First-principles data

According to PBE, W4Mo3 (space group C2/m) has an electronic DOS in a window of about ±0.2 eV centered on the Fermi energy of 0.532 states/eV per atom. According to PBE, LiAg2Pb (space group Fm-3m) has a ρ of 8.775 g/cm³, a mean distance to the closest neighbouring atom of 2.978 Å, a cell length a of 6.878 Å and an average nearest-neighbor distance at the 8-coordinate Pb site of 2.978 Å. According to PBEsol, TiMoN2 (space group P-6m2) has an incompressibility of 331 GPa. According to PBE, Co2Pd5Zn2Ga (space group C2/m) has a net magnetic moment μ of 0.00 μB/atom. According to LDA, TaVS5 (space group Pmm2) (sheared by +1.5% between the [100] and [010] axes) has a calculated VBM–CBM gap of 0.00 eV. According to AM05, Sr2CaTi3O9 (space group P4/mmm) (remark: doubtful) has a reciprocal of the direction-averaged inverse hole effective mass of 1.123 m0. At the PBE+D3(BJ) level, PrBiSe2Cl2 (space group P4mm) shows a formation energy from the elements of -1.42 eV atom⁻¹. At the r²SCAN+D3(BJ)-ATM level, Li2H6SeSO10 (space group P1) (+0.8% biaxial strain parallel to (010)) (remark: doubtful: this method may have relaxed the cell to another structure than the given one) shows a CBM effective mass of 0.83 m0. At the PBEsol level, 2H-WSe2 (space group P63/mmc) shows a calculated minimum direct band gap of 1.557 eV. Experiment gives WSe2 (P63/mmc) a smallest direct gap of 1.73 eV (2H). According to TPSS, Mn5NiSnGe (space group Amm2) has a net magnetic moment μ of 1.12 μB/atom. According to PBEsol, SnGeSi3 (space group R3m) (+1% biaxial strain parallel to (0001)) has a lattice strain Δd/d0 of the (0001) planes of -0.438 %. According to PBEsol, SnGeS2 (space group R-3m) (remark: without LO-TO splitting) has a highest optical phonon frequency at Γ of 231 cm⁻¹. According to r2SCAN, CdHgSTe (space group P3m1) (+1.6% biaxial strain in the (0001) plane) has a lowest q = 0 optical phonon frequency ν_opt (minus sign if imaginary) of 19.50 cm⁻¹. At the r2SCAN level, TiTaVSi6 (space group P2) (-1% biaxial strain parallel to (100)) shows a calculated VBM–CBM gap of 0.00 eV. According to r2SCAN, a sheet of In5GaSe6 (remark: doubtful) has an ionisation energy of 6.11 eV. According to MACE-MPA-0 (machine-learned potential), ErZn5 (space group P6/mmm) (-1% uniaxial strain along [0001]) has an atomic volume of 16.5 A^3/atom. As measured, unstrained ErZn5 (P6/mmm) has a volume of 17.54 Å³/atom (diffraction). According to PBEsol, SrPbTi2O6 (space group P4/mmm) (remark: doubtful) has a reciprocal of the direction-averaged inverse hole effective mass of 1.334 m0. At the r2SCAN level, PtNi3Si4 (space group R3) shows an electronic DOS in a window of about ±0.2 eV centered on the Fermi energy of 0.365 states/eV per atom. According to HSE06@PBE, ZnS (space group P63mc) (started as P63mc (form 1)) has a calculated VBM–CBM gap of 3.43 eV. As measured, ZnS (sphalerite, F-43m) has a band gap of 3.6 eV (at Γ). According to GFN1-xTB (tight binding), Si2CGe (space group I-42d) (biaxially strained by +2% in the (001) plane, cell otherwise fixed) (remark: without LO-TO splitting) has a highest optical phonon frequency at Γ of 510 cm⁻¹. According to LDA, Fe2PtNi (space group P4/mmm) has a net magnetic moment μ of 1.58 μB/atom. At the PBE+D3 level, Ga2PAs (space group P3m1) (remark: without LO-TO splitting) shows a highest optical phonon frequency at Γ of 354 cm⁻¹. At the HSE06@PBE level, a sheet of Hf3S4Se2 (-0.75% biaxial strain in its plane) shows a calculated VBM–CBM gap of 1.73 eV. According to PBE0@PBE, In4Se3S (space group P3m1) (+2% biaxial strain parallel to (0001)) has a calculated VBM–CBM gap of 1.17 eV. At the PBE level, Sc2GeSnO7 (space group Cm) shows an atomic volume of 13.8 A^3/atom. At the PBEsol level, Cr2Tl (space group I4/mmm) (+3% biaxial strain in the (001) plane) shows a calculated VBM–CBM gap of 0.00 eV. At the PBEsol level, Hg2MgSTe2 (space group Imm2) (uniaxial strain ∥ [100]: +2%) (remark: without LO-TO splitting) shows a highest optical phonon frequency at Γ of 314 cm⁻¹. According to mBJ, antiperovskite Sr3PbO (space group Pm-3m) (remark: doubtful: the gap is so narrow that the bands may be crossed or inverted) has a calculated minimum direct band gap of 0.029 eV. According to r2SCAN, AlBN2 (space group P-4m2) (biaxially strained by -3.6% in the (001) plane, cell otherwise fixed) (remark: doubtful) has a CBM effective mass of 0.39 m0. At the PET-OMAD-S (machine-learned potential) level, CaHfPt2 (space group Amm2) shows an incompressibility of 110 GPa. At the PBE0@PBE level, SnGeO4 (space group Pmn2_1) (uniaxial strain ∥ [100]: +1%) shows a calculated VBM–CBM gap of 3.44 eV. According to AM05, Au2Cu (space group P-3m1) (-0.75% biaxial strain parallel to (0001)) has an atomic volume of 15.2 A^3/atom.